DFT results

ordered Sn0.25Ge0.5Si0.25O2 [C2] by RPBE (remark: doubtful: it includes the strain energy of another functional's geometry) => formation energy per atom -1.64 eV/atom
Ta3VC4 [Pm-3m] by DFT-PBEsol => DOS within ~0.2 eV of EF 0.423 states/eV per atom
TiGe [P4/nmm], using the TiCu cell parameters by DFT-PBE => density of states at the Fermi level 1.031 states/eV per atom, ⟨vF⟩ 3.533 10⁵ m/s
MgScS2I [I-4m2], +1.5% biaxial strain in the (001) plane by PET-MAD-S 1.6 (machine-learned potential) => mean atomic volume 27.2 Å³ per atom
wurtzite silicon carbide, -0.75% isotropic strain within the (0001) plane by DFT-r2SCAN (remark: without LO-TO splitting) => maximum zone-center phonon frequency (no LO-TO splitting) 853 cm-1; vs observed: unstrained SiC (3-layer polytype, F-43m): highest zone-centre phonon = 795 cm⁻¹ (Raman)
Nb4CN3 [Cmmm] by DFT-PBEsol => DOS within ~0.2 eV of EF 0.399 states/eV per atom
1T-titanium diselenide by PBE+D3(BJ) => second-order elastic constant C13 18.30 GPa, second-order elastic constant C33 60.99 GPa, second-order elastic constant C44 22.47 GPa; vs observed: C33 = 39 GPa (trigonal, single crystal, inelastic neutron scattering), C44 = 14.3 GPa
GaGeN2 [P6_3/mmc] by PET-OMat-S (machine-learned potential) (remark: without LO-TO splitting) => maximum zone-center phonon frequency (no LO-TO splitting) 795 cm-1
ordered Hf0.5Zr0.5SiO4 [I-4m2] by DFT-HSE06 => theoretical energy gap 6.64 eV
ordered SnSe1.25S0.75 [Cm], +2% isotropic strain within the (010) plane by LAK (remark: doubtful) => directional harmonic mean hole mass ⟨1/mh*⟩⁻¹ 0.690 mₑ
ordered Sc0.25Al0.75N [Pm-3m], +2% axial strain in the [110] direction by GW (G₀W₀@PBE) => theoretical Eg^dir 3.396 eV
HfZrO4 [I41/a] by DFT-PBE => electron effective mass m* 0.86 mₑ
Te3MoO12 [Im-3m] by MACE-MPA-0 (machine-learned potential) => K0 158 GPa
ordered Na0.5Li0.5BiO3 [R3] by revPBE+D3(BJ) => theoretical energy gap 0.65 eV
tungsten disulphide, two-dimensional crystal, biaxially strained in plane by -1% by DFT-HSE06 => electron affinity (EA) 3.59 eV
ordered Sn0.5Ge0.5 [P6_3mc] by GFN1-xTB (tight binding) => mean atomic volume 28.3 Å³ per atom